DFT results

## CdZnO2 (P3m1), (11-20) surface, 6.9 Å film
PBEsol+D3(BJ) results
E$_{vac}$ − E$_{CBM}$: 5.0 eV

## (11-20)-oriented SnSiC$_{2}$ surface (R3m), film thickness 10.0 Å
HSE06@PBE results
VBM depth below vacuum: 5.5 eV

## hafnium pentatelluride (HfTe$_{5}$) (Cmcm)
PBE+D3(BJ) results
mean atomic volume: 32 Å³ per atom
experiment: volume 32.95 Å³/atom (diffraction)

## zinc metaphosphate (ZnP$_{2}$O$_{6}$) (C2/c), (001) facet, film thickness 4.7 Å
PBE results
E$_{vac}$ − E$_{CBM}$: 5.5 eV

## RbTlCl$_{3}$ (Fm-3m)
PBEsol+D3 results
remark: doubtful: it includes the strain energy of another functional's geometry
formation energy per atom: -1.6 eV atom⁻¹

## Sc2BiO4Cl (P4/mmm), neutral Li interstitial, 32-atom cell
PBEsol results
calculated largest eigenvalue gap in the neighborhood of the Fermi level: 2.525 eV
calculated energy gap between occupied and unoccupied states: 0.000 eV

## FeSbAs (Pmn21), (100) surface, 7.6 Å film
r2SCAN results
remark: doubtful
vacuum work function: 4.5 eV

## Sc2Nb2BC (Cm), P substituting for C (next to 4 Nb and 2 Sc), 1 in 4
PBE results
substitution energy: -0.6 eV

## HfSn$_{2}$S$_{5}$Se (Cm), atomically thin sheet, number of layers: 1
MACE-MPA-0 (machine-learned potential) results
remark: doubtful: it includes the strain energy of another functional's geometry
formation energy per atom: -0.7 eV atom⁻¹

## PbVO$_{3}$ (P4mm), neutral vacancy on the O sublattice (1-fold site), 30-atom simulation cell
HSE06 results
net μ$_{spin}$ per cell: 8 μ_B
maximum site-projected spin moment: 1.779 μ_B

## (100)-oriented SrAg$_{2}$AlSb surface (I4mm), film thickness 4.4 Å
LDA results
surface formation energy: 0.9 J/m^2

## (111)-oriented cuprite red copper oxide surface, film thickness 10.0 Å
PBEsol results
calculated energy gap: 0.5 eV
experiment: bulk Cu2O (cuprite, Pn-3m): band gap 2.06 eV

## WRuO$_{4}$ (Cmmm)
PET-MAD-S 1.6 (machine-learned potential) results
mean atomic volume: 11 Å³ per atom

## MgZnCd2O4 (Cmc21)
r2SCAN+rVV10 results
remark: doubtful: it includes the strain energy of another functional's geometry
ΔE$_{mix}$ vs. Cmc21 MgZn$_{3}$O$_{4}$ and Cmc21 MgCd$_{3}$O$_{4}$: 5.619 meV atom⁻¹

## GaAlNAs (P3m1)
PBEsol+D3(BJ) results
remark: doubtful: it includes the strain energy of another functional's geometry
formation energy per atom: -0.4 eV atom⁻¹

## metallic silver (Ag), (0001) slab, thickness ~7 Å, Au replacing the outermost Ag atoms
r2SCAN results
vacuum work function: 4.9 eV